Calculated properties

* ordered GaP0.25As0.75 in P-4m2, neutral P-on-As antisite (P_As) (site 2 of 2), supercell of 32 atoms: HSE06 calculated widest gap near the Fermi level 1.704 eV, calculated gap between filled and empty levels 1.704 eV [lab value: GaP0.25As0.75 (alloy, F-43m): band gap = 1.72 eV (film, photoluminescence)]